crystal; space group; case; theory; remark; result; experiment
TaMoSiC3; P3m1; -; r2SCAN; -; "a-axis lattice constant 3.187 Å; cell length c 8.453 Å; density 7.618 g/cm³; mean nearest-neighbour (NN) spacing 1.982 Å"; -
rhombohedral WSTe; R3m; (0001)-plane biaxial strain: -0.5%; r2SCAN+D3(BJ); -; "a-axis lattice constant 3.330 Å; cell length c 19.89 Å; density 8.959 g/cm³; mean nearest-neighbour (NN) spacing 2.519 Å; shortest bond length from S to its first coordination sphere 2.424 Å; distance from S to its farthest first-shell neighbor 2.424 Å"; -
trigonal HfSSe; P3m1; (0001)-plane biaxial strain: -1.6%; r2SCAN+D3(BJ); -; "a-axis lattice constant 3.631 Å; cell length c 18.25 Å; density 6.919 g/cm³; mean nearest-neighbour (NN) spacing 2.584 Å; shortest bond length from Se to its first coordination sphere 2.641 Å; distance from Se to its farthest first-shell neighbor 2.654 Å"; -
trigonal SnTaS3Se; P3m1; -; r2SCAN+rVV10; -; "a-axis lattice constant 3.562 Å; cell length c 12.02 Å; density 5.971 g/cm³; mean nearest-neighbour (NN) spacing 2.542 Å"; -
zinc-blende aluminum arsenide; F-43m; -; PBEsol; -; "a-axis lattice constant 5.681 Å; density 3.691 g/cm³; mean nearest-neighbour (NN) spacing 2.460 Å; shortest bond length from As to its first coordination sphere 2.460 Å; distance from As to its farthest first-shell neighbor 2.460 Å"; a = 5.656 Å (zinc blende), density = 3.76 g/cm³ (zincblende)
rhombohedral BaNi3; R-3m; -; PBEsol; -; "a-axis lattice constant 4.062 Å; cell length c 15.68 Å; density 6.967 g/cm³; mean nearest-neighbour (NN) spacing 2.477 Å"; -
Au2SbAsS4; P1; -1% biaxial strain in the (010) plane; r2SCAN; -; "a-axis lattice constant 5.613 Å; unit cell dimension b 6.458 Å; cell length c 6.432 Å; density 5.717 g/cm³; mean nearest-neighbour (NN) spacing 2.304 Å; shortest bond length from S to its first coordination sphere 2.277 Å"; -
rhombohedral NaLaIn2I6; R3; -; r2SCAN; -; "a-axis lattice constant 8.544 Å; cell length c 21.60 Å; density 4.207 g/cm³; mean nearest-neighbour (NN) spacing 3.235 Å"; -
monoclinic YSc3O8; Cm; (010)-plane biaxial strain: +0.8%; r2SCAN; -; "a-axis lattice constant 12.96 Å; unit cell dimension b 3.431 Å; cell length c 6.674 Å; density 4.337 g/cm³; mean nearest-neighbour (NN) spacing 1.907 Å; shortest bond length from Sc to its first coordination sphere 2.061 Å"; -
triclinic ordered Ba2SnSe0.5S3.5; P1; -; r2SCAN; -; "a-axis lattice constant 7.166 Å; unit cell dimension b 7.196 Å; cell length c 8.821 Å; density 4.199 g/cm³; mean nearest-neighbour (NN) spacing 2.623 Å; Sn–neighbour distance averaged over the 4 closest atoms 2.408 Å"; -
orthorhombic ordered Mg0.5Zn0.5O; Pmmn; (100)-plane biaxial strain: -1.5%; r2SCAN; -; "a-axis lattice constant 3.033 Å; unit cell dimension b 4.168 Å; cell length c 5.899 Å; density 5.418 g/cm³; mean nearest-neighbour (NN) spacing 2.084 Å; shortest bond length from O to its first coordination sphere 2.084 Å"; -
rhombohedral CoZnSn2O6; R3; -; HSE06; -; "a-axis lattice constant 5.292 Å; cell length c 14.10 Å; density 6.668 g/cm³; mean nearest-neighbour (NN) spacing 2.034 Å"; -
cubic Rb3RhH6; Fm-3m; -; r2SCAN; -; "a-axis lattice constant 8.695 Å; density 3.692 g/cm³; mean nearest-neighbour (NN) spacing 2.057 Å"; -
2H-WS2; P63/mmc; +1.5% biaxial strain in the (0001) plane; r2SCAN+D3(BJ); -; "a-axis lattice constant 3.216 Å; cell length c 12.33 Å; density 7.455 g/cm³; mean nearest-neighbour (NN) spacing 2.416 Å; shortest bond length from S to its first coordination sphere 2.416 Å; distance from S to its farthest first-shell neighbor 2.416 Å"; "unstrained WS2 (2H, P63/mmc): a = 3.16 Å; unstrained WS2 (P63/mmc): density = 7.6 g/cm³"
trigonal TaCo2P2; P-3m1; -; r2SCAN; -; "a-axis lattice constant 3.586 Å; cell length c 5.818 Å; density 9.246 g/cm³; mean nearest-neighbour (NN) spacing 2.230 Å"; -
Cs2AgAuTiS4; C222; at 1 GPa; r2SCAN; -; "a-axis lattice constant 5.898 Å; unit cell dimension b 13.70 Å; cell length c 6.013 Å; density 5.105 g/cm³; mean nearest-neighbour (NN) spacing 2.609 Å; shortest bond length from Ag to its first coordination sphere 2.548 Å"; -
monoclinic Se2S; C2; (010)-plane biaxial strain: +1.2%; r2SCAN+D3(BJ); doubtful: two programs disagree under rev-vdW-DF2; "a-axis lattice constant 7.418 Å; unit cell dimension b 4.402 Å"; -
rhombohedral ordered PbS0.25Se0.25Te0.5; R-3m; -; r2SCAN; -; "a-axis lattice constant 4.458 Å; cell length c 43.61 Å; density 7.931 g/cm³; mean nearest-neighbour (NN) spacing 3.110 Å"; -
NaCuSe; Cmcm; at 4 GPa; r2SCAN; -; "a-axis lattice constant 5.668 Å; unit cell dimension b 7.235 Å; cell length c 5.631 Å; density 4.761 g/cm³; mean nearest-neighbour (NN) spacing 2.467 Å; shortest bond length from Se to its first coordination sphere 2.262 Å"; -
epsilon-indium monoselenide; -; (0001)-plane biaxial strain: +2.4%; r2SCAN+D3(BJ); -; "a-axis lattice constant 4.120 Å; cell length c 16.56 Å; density 5.288 g/cm³; mean nearest-neighbour (NN) spacing 2.668 Å; shortest bond length from In to its first coordination sphere 2.668 Å; distance from In to its farthest first-shell neighbor 2.792 Å"; "unstrained InSe (P-6m2): a = 4.005, c = 16.64 Å (X-ray diffraction); unstrained InSe (phase not stated): density = 5560 kg/m³, or 5.56 g/cm³"
tetragonal Hf2SnSb3; P-4m2; -; r2SCAN; -; "a-axis lattice constant 4.060 Å; cell length c 8.666 Å; density 9.776 g/cm³; mean nearest-neighbour (NN) spacing 2.967 Å"; -
Mg2Cd3S5; Imm2; +2% biaxial strain in the (100) plane; r2SCAN; -; "a-axis lattice constant 4.020 Å; unit cell dimension b 20.89 Å; cell length c 5.901 Å; density 3.661 g/cm³; mean nearest-neighbour (NN) spacing 2.506 Å; shortest bond length from Cd to its first coordination sphere 2.553 Å"; -
bismuthinite (bismuth(III) sulfide); Pnma; (100)-plane biaxial strain: +0.75%; r2SCAN+D3(BJ); -; "a-axis lattice constant 11.28 Å; unit cell dimension b 4.012 Å; cell length c 11.15 Å; density 6.765 g/cm³; mean nearest-neighbour (NN) spacing 2.650 Å; shortest bond length from S to its first coordination sphere 2.600 Å"; "Bi2S3 (Pnma): a = 11.269, b = 3.972, c = 11.129 Å (diffraction, on the paper's own axes); unstrained Bi2S3 (orthorhombic, Pnma): density = 6.78 g/cm³ (298 K)"
monoclinic ordered Cs0.5K0.5HS; Pm; (100)-plane biaxial strain: -1%; r2SCAN; -; "a-axis lattice constant 4.602 Å; unit cell dimension b 5.288 Å; cell length c 6.938 Å; density 2.398 g/cm³; mean nearest-neighbour (NN) spacing 1.909 Å; shortest bond length from S to its first coordination sphere 1.344 Å"; -
trigonal NiCuSb2; P-3m1; -; r2SCAN; -; "a-axis lattice constant 4.064 Å; cell length c 5.106 Å; density 8.318 g/cm³; mean nearest-neighbour (NN) spacing 2.583 Å; shortest bond length from Sb to its first coordination sphere 2.614 Å; distance from Sb to its farthest first-shell neighbor 2.732 Å"; a = 4.057, c = 5.134 Å (300 K, synchrotron powder XRD)
MgBeZn2O4; I-42m; -; HSE06; -; "a-axis lattice constant 4.393 Å; cell length c 8.605 Å; density 4.562 g/cm³; mean nearest-neighbour (NN) spacing 1.786 Å"; -
tetragonal BaMgZrSe4; P4/nbm; (001)-plane biaxial strain: +2.4%; r2SCAN; -; "a-axis lattice constant 8.478 Å; cell length c 6.609 Å; density 3.976 g/cm³; mean nearest-neighbour (NN) spacing 2.691 Å; shortest bond length from Mg to its first coordination sphere 2.627 Å; distance from Mg to its farthest first-shell neighbor 2.627 Å"; -
Ba4O3; P-43m; +3.6% biaxial strain in the (111) plane; HSE06; -; "a-axis lattice constant 6.128 Å; density 4.325 g/cm³; mean nearest-neighbour (NN) spacing 2.538 Å; distance from Ba to its farthest first-shell neighbor 2.619 Å; out-of-plane strain normal to (111) -3.510 %"; -
monoclinic Nb4VCrC2N4; Cm; -; r2SCAN; -; "a-axis lattice constant 5.844 Å; unit cell dimension b 5.587 Å; cell length c 7.666 Å; density 7.496 g/cm³; mean nearest-neighbour (NN) spacing 2.156 Å; conventional unit-cell parameter β 101.0 degrees"; -
monoclinic InGa3Al2Sb6; Cm; -; HSE06; -; "a-axis lattice constant 22.86 Å; unit cell dimension b 4.395 Å; cell length c 7.613 Å; density 5.104 g/cm³; mean nearest-neighbour (NN) spacing 2.671 Å; conventional unit-cell parameter β 109.4 degrees"; -
tetragonal yttrium oxyfluoride; P4/nmm; -; HSE06; -; "a-axis lattice constant 3.831 Å; cell length c 5.455 Å; density 5.141 g/cm³; mean nearest-neighbour (NN) spacing 2.316 Å"; "a = 3.938, c = 5.47 Å (γ, PbFCl type); YOF (rhombohedral, R-3m): density = 5.23 g/cm³ (powder, X-ray density, X-ray diffraction)"
tetragonal ordered Mg0.6Zn0.4O; I4/mmm; -; r2SCAN; -; "a-axis lattice constant 2.991 Å; cell length c 21.17 Å; density 4.975 g/cm³; mean nearest-neighbour (NN) spacing 2.098 Å; shortest bond length from O to its first coordination sphere 2.081 Å; distance from O to its farthest first-shell neighbor 2.156 Å"; -